Simulation summary

compound  symmetry  case  theory  remark  result  experiment
CuZnCr$_{4}$O$_{8}$  I$\bar{4}$m2  ε$_{biax}$ = +2.4% in the (100) plane  MACE-MPA-0 (machine-learned potential)  doubtful  strain energy 9.175 meV per atom; average in-plane normal stress (+ tensile, − compressive) 5.786 GPa  -
Hg$_{4}$S$_{3}$Te  P$\bar{4}$m2  P$\bar{4}$m2 ordered phase  r²SCAN+D4  -  theoretical energy band gap 0.00 eV  -
B$_{2}$NSb  P3m1  ε$_{biax}$ = -1% in the (0001) plane  SevenNet-0 (machine-learned potential)  doubtful: it relaxed to a cell whose proportions differ from the given one's by over 8%  cell volume per atom 11.2 A^3/atom  -
Mg$_{2}$Br$_{3}$I  P$\bar{6}$m2  -  PET-MAD-S 1.6 (machine-learned potential)  -  lowest ω$_{opt}$(Γ) (< 0 if imaginary) 29.06 cm-1  -
YAlO$_{3}$  R3m  -  SevenNet-0 (machine-learned potential)  without LO-TO splitting  ω$_{max}$(Γ) 676 cm-1  -
Ruddlesden-Popper Sr$_{3}$Fe$_{2}$O$_{6}$  -  ε$_{biax}$ = +1.2% in the (110) plane  DFT-PBE  doubtful  average DOS within approximately ±0.4 eV of the Fermi level 0.332 states/eV per atom; spin polarization P close to the Fermi level -58.65 %  -
Cu2InGaO4  P-3m1  -  DFT-r2SCAN  -  theoretical energy band gap 0.79 eV  -
SnGeTe$_{2}$  Cm  applied [001]–[010] shear of +2.4%  GW (G₀W₀@PBE)  -  theoretical energy band gap 0.16 eV  -
wurtzite InAs  -  ε$_{biax}$ = -2% in the (0001) plane  DFT-PBEsol  -  unit-cell parameter a 4.213 Å; cell parameter along the c axis 7.145 Å; density ρ 5.739 g/cm^3; average nearest-neighbor distance 2.607 Å; shortest In–neighbor distance in the first coordination shell 2.607 Å; d$_{max}$ from In to its first coordination shell 2.635 Å  unstrained InAs (F-43m): density = 5.66 g/cm³ (300 K); unstrained InAs (wurtzite, P63mc): a = 4.274 Å
Co$_{2}$PtNi  C2/m  -  EAM (force field)  without LO-TO splitting  ω$_{max}$(Γ) 289 cm-1  -
Zn2SeTe  P3m1  -1% biaxial strain in the (11-20) plane  PBE+D3  -  lowest ω$_{opt}$(Γ) (< 0 if imaginary) 31.79 cm-1  -
SiGe  Pmna  -  GFN1-xTB (tight binding)  -  theoretical energy band gap 0.28 eV  Si0.5Ge0.5 (alloy, amorphous): optical gap = 1.45 eV (film, hydrogenated a-Si,Ge:H, about 50 at.% Ge, glow discharge, Tauc plot)
Na4CdTl3  P-4m2  -3% biaxial strain in the (100) plane, other dimensions held  DFT-PBE  doubtful  d$_{max}$ from Cd to its first coordination shell 3.239 Å  -
MgPd6Au  P4/mmm  -  DFT-PBEsol  -  ΔE$_{f}$ -0.26 eV atom⁻¹  -
WNbSe2Te2  P3m1  -0.8% biaxial strain in the (0001) plane  DFT (LDA)  -  theoretical energy band gap 0.00 eV  -
CsPbBr$_{2}$I  Amm2  -  PBE+D3  -  directionally averaged hole effective mass (harmonic mean) 0.134 m₀  -
Cs$_{2}$AgGaCl$_{6}$  P$\bar{3}$m1  uniaxial [0001] strain of +0.8%  DFT-PBE  without LO-TO splitting  ω$_{max}$(Γ) 252 cm-1  -
BaAg2O2  P-3m1  -  DFT-PBE  -  cell volume per atom 18.1 A^3/atom  -
CoFeN$_{2}$  P$\bar{4}$m2  ε$_{biax}$ = +2.4% in the (001) plane  DFT-PBEsol  -  cell volume per atom 9.3 A^3/atom  -
Ti$_{2}$N$_{2}$O  Cmc2$_{1}$  ε$_{biax}$ = -3% in the (100) plane  DFT-r2SCAN  -  directionally averaged hole effective mass (harmonic mean) 2.312 m₀  -
Sr$_{2}$HfSnN$_{4}$  C2/m  -  DFT-PBEsol  -  density ρ 7.702 g/cm^3; average nearest-neighbor distance 2.327 Å; unit-cell parameter a 11.78 Å; b lattice parameter 3.330 Å; cell parameter along the c axis 5.875 Å; ∠(a, c) of the conventional cell 98.68 deg  -
MgZn3Se4  Pm  -  DFT-PBE  -  theoretical direct band gap 1.508 eV  -
BiSb$_{3}$Te$_{6}$  R3m  uniaxial [1$\bar{1}$00] strain of +1.2%  PBE+D3(BJ)  -  average transverse strain -0.400 %  -
RuCo  Pm-3m  -  DFT-PBE  -  cell volume per atom 12.5 A^3/atom  -
Hf3TiN4  Pmm2  -2.25% uniaxial strain along [001], other dimensions held  PET-OMat-S (machine-learned potential)  -  strain energy 8.971 meV per atom; uniaxial normal stress (compression negative) -11.45 GPa  -
BaNiS$_{2}$  P4/nmm  uniaxial [110] strain of +1%  DFT-PBEsol  -  cell volume per atom 20.7 A^3/atom  unstrained BaNiS2 (P4/nmm): volume = 21.82 Å³/atom (diffraction)
Pd$_{5}$Ge$_{2}$  R$\bar{3}$m  -  DFT-PBEsol  -  ΔE$_{f}$ -0.43 eV atom⁻¹  -
In$_{3}$Se$_{2}$S  Cm  (001)-plane biaxial strain: +3%, cell clamped out of plane  SevenNet-0+D3(BJ) (machine-learned potential)  -  strain energy 14.02 meV per atom; average in-plane normal stress (+ tensile, − compressive) 2.396 GPa  -
cubic SrRuO$_{3}$  Pm$\bar{3}$m  at 5 GPa  DFT (LDA)  -  average DOS within approximately ±0.2 eV of the Fermi level 0.666 states/eV per atom; spin polarization P close to the Fermi level 12.64 %; maximum site-projected spin moment 0.889 Bohr magnetons  SrRuO3 (perovskite, Pnma) at ambient pressure: ordered moment = 1.4 μB (for Ru, neutron diffraction)
MoSeTe  P3m1  ε$_{biax}$ = -0.75% in the (0001) plane  DFT-PBE  -  theoretical direct band gap 0.749 eV  -
BaMoS$_{3}$  P6$_{3}$/mmc  ε$_{biax}$ = +0.8% in the (11$\bar{2}$0) plane  DFT-PBEsol  -  (11$\bar{2}$0) out-of-plane strain -0.537 %  -
brookite TiO$_{2}$  Pbca  -  DFT-PBEsol  -  directionally averaged hole effective mass (harmonic mean) 1.454 m₀  TiO2 (anatase, I41/amd): hole mass = 0.8 m_e